Calculated properties

crystal & space group & system & functional & remark & average volume per atom [Å³/atom] & expt. \\
\hline
AlB2-type chromium diboride & - & at a pressure of 8 GPa & AM05 & doubtful & 7.1 & CrB2 (P6/mmm) at ambient pressure: volume 7.82 Å³/atom (diffraction) \\
ordered In0.625Al0.375N & C2/m & under biaxial strain of +0.5% in the (010) plane & PBEsol & - & 11.1 & - \\
Bi4SSeTe4 & C2/m & at a pressure of 4 GPa & LDA & - & 28.8 & - \\
wurtzite AlN & P63mc & -1% uniaxial strain along [0001] & PBE & - & 10.6 & unstrained AlN (P63mc): volume 10.43 Å³/atom (diffraction) \\
WGeSi & C2/m & - & PET-OMAD-S (machine-learned potential) & - & 14.1 & - \\
As5Ga4In3P2 & R3m & - & PBEsol & - & 24.2 & - \\
PRuTi & P-62m & - & PBEsol & - & 13.5 & - \\
platinum (Pt) & Fm-3m & - & LDA & - & 14.7 & volume 15.09 Å³/atom (diffraction) \\
MoN2V & P-6m2 & - & PBE & - & 9.4 & - \\
Mg3ZnO4 & Pm-3m & -1.5% uniaxial strain along [111] & PBE & - & 9.7 & - \\
rock-salt PbSe & Fm-3m & - & LDA & - & 27.0 & volume 28.45 Å³/atom (120 K, diffraction) \\
gamma-indium(II) selenide & R3m & +2% [0001] uniaxial strain & PET-OMat-S+D3(BJ) (machine-learned potential) & - & 29.7 & - \\
S6SeSn2Zn5 & R3m & - & LDA & - & 21.9 & - \\
Pb3S2Se2Sn & Pmmm & -1% [100] uniaxial strain & PET-OMAD-S (machine-learned potential) & - & 26.5 & - \\
Ga4Mn & Im-3m & under biaxial strain of +2.4% in the (001) plane & PET-OMat-S (machine-learned potential) & - & 18.2 & - \\
MoSe8TaW2 & Pmm2 & under biaxial strain of +2% in the (010) plane & GFN1-xTB (tight binding) & - & 19.4 & - \\